Computed values

| crystal | symmetry | case | theory | remark | result | lab value |
|---|---|---|---|---|---|---|
| Cs5Nb2S4Cl9 | Immm | Br substituting for Cl (site 2 of 3), 1 in 18 | r2SCANh | - | calculated widest gap near the Fermi level 2.743 eV; calculated gap between filled and empty levels 2.743 eV | - |
| AgBiOSe | P4/nmm | neutral Bi vacancy, 32-atom cell | HSE06 | doubtful: the run may have ended in a false, metastable or unconverged electronic or spin state | calculated widest gap near the Fermi level 1.198 eV | undoped AgBiOSe (P4/nmm): band gap = 0.96 eV (powder, optical characterization) |
| HgSe₂Zn | P4̄m2 | neutral Hg on the Se site, 32-atom cell | r2SCAN+D3(BJ)-ATM | - | calculated widest gap near the Fermi level 0.386 eV; calculated gap between filled and empty levels 0.386 eV | - |
| MnO₆Pd₂ | P3̄1m | neutral vacancy on the Pd sublattice, 27-atom cell | rVV10 | doubtful | calculated widest gap near the Fermi level 0.536 eV | - |
| Rb2CaMgSb2 | P-4m2 | neutral Sb vacancy, 24-atom cell | HSE06 | doubtful: the run may have ended in a false, metastable or unconverged electronic or spin state | calculated widest gap near the Fermi level 0.355 eV; calculated gap between filled and empty levels 0.000 eV; net spin moment of the cell 0.000 μB; largest spin moment on one atom 0.000 μB | - |
| alpha-molybdenum trioxide | - | Mo-site Li, 25% Li | HSE06 | - | calculated widest gap near the Fermi level 2.156 eV; calculated gap between filled and empty levels 2.156 eV; net spin moment of the cell 3 μB; largest spin moment on one atom 0.825 μB | undoped MoO3 (orthorhombic, Pnma): band gap = 3.03 eV (powder, UV-vis diffuse reflectance) |
| AgHg2GaS4 | I-42m | Pb substituting for Ag, 1 in 4 | MGGAC | - | calculated widest gap near the Fermi level 0.796 eV; calculated gap between filled and empty levels 0.000 eV | - |
| strontium stannate (SrSnO₃) | Imma | - | BEEF-vdW | - | calculated widest gap near the Fermi level 2.046 eV; calculated gap between filled and empty levels 2.046 eV | SrSnO3 (Pnma): band gap = 3.88 eV (powder, optical absorption edge) |
| zinc gallate spinel | - | Ga-site Zr, 1 in 8 | r2SCAN | - | calculated widest gap near the Fermi level 3.027 eV; calculated gap between filled and empty levels 0.000 eV | - |
| M-type gadolinium tantalate | - | Ta-site Re, 25% Re | HSE06 | doubtful | calculated widest gap near the Fermi level 2.344 eV | - |
| Cd5HgS4Te2 | P1 | neutral S vacancy (site 4 of 4), 24-atom cell | HSE06 | - | calculated widest gap near the Fermi level 1.439 eV; calculated gap between filled and empty levels 1.439 eV | - |
| beta-magnesium molybdate | C2/m | - | DD-r2SCANH | - | calculated widest gap near the Fermi level 6.818 eV; calculated gap between filled and empty levels 6.818 eV | optical gap = 4.97 eV (the energy at which the edge's Urbach tails converge, from 100 to 500 K, by optical absorption, on a single crystal) |
| AuNa₂Rb₃Sb₂ | R3̄m | - | HSE12s | - | calculated widest gap near the Fermi level 1.327 eV; calculated gap between filled and empty levels 1.327 eV | - |
| CuPbS₃Y | Pnma | Pb-site Bi, 1 in 8 | r2SCAN+rVV10 | - | calculated widest gap near the Fermi level 0.763 eV; calculated gap between filled and empty levels 0.377 eV | - |
| Ga₃NP₂ | Imm2 | P-site Sb, 1 in 10 | DD-RSH-CAM | - | calculated widest gap near the Fermi level 0.794 eV; calculated gap between filled and empty levels 0.794 eV | - |
| Cr₂GaKO₈ | C2/m | O-site S (site 1 of 3), 1 in 24 | DD-r2SCANH | - | calculated widest gap near the Fermi level 3.801 eV; calculated gap between filled and empty levels 3.801 eV | - |
| F₅Li₃OV | P1 | - | HSE06 | doubtful | calculated widest gap near the Fermi level 4.392 eV | - |
| gahnite (zinc aluminate) | - | Zn-site Ca, 1 in 8 | HSE06 | - | calculated widest gap near the Fermi level 6.009 eV; calculated gap between filled and empty levels 6.009 eV | - |
| MgS₄Zn₃ | Cm | - | r2SCAN | - | calculated widest gap near the Fermi level 2.940 eV; calculated gap between filled and empty levels 2.940 eV | Zn0.75Mg0.25S (alloy, P63mc): band gap = 3.95 eV (film, 300 K, optical transmission) |
| Cd₄HgSe₈Zn₃ | Cm | neutral vacancy on the Cd sublattice (site 1 of 4), 32-atom cell | HSE06 | - | calculated widest gap near the Fermi level 1.390 eV; calculated gap between filled and empty levels 0.000 eV | - |
| Se₈Ti₃Zr | - | Ti-site Sn in a sheet, 1 in 9 | HSE12 | - | calculated widest gap near the Fermi level 0.634 eV; calculated gap between filled and empty levels 0.634 eV | - |
| O₈Sr₃Ta₂ | R3̄m | neutral vacancy on the Sr sublattice (4-fold site), 52-atom cell | r2SCAN | - | calculated widest gap near the Fermi level 4.854 eV | - |
| F₆NiRh | R3̄ | neutral F self-interstitial, 32-atom cell | HISS | doubtful | calculated widest gap near the Fermi level 2.985 eV | - |
| Al₂AsIn₂P₃ | Cmm2 | - | r2SCAN | - | calculated widest gap near the Fermi level 1.622 eV; calculated gap between filled and empty levels 1.622 eV | - |